DFT results

| Compound | Space group | Functional | Result | expt. |
|---|---|---|---|---|
| rhombohedral HfInSe2 | R-3m, #166 | GGA-PBEsol | bulk modulus 37 GPa | - |
| rhombohedral lanthanum ferrite | - | HSE | largest spin moment on one atom 4.250 μB | LaFeO3 (Pnma): ordered moment 4.4 μB (for Fe, 110 K, neutron powder diffraction) |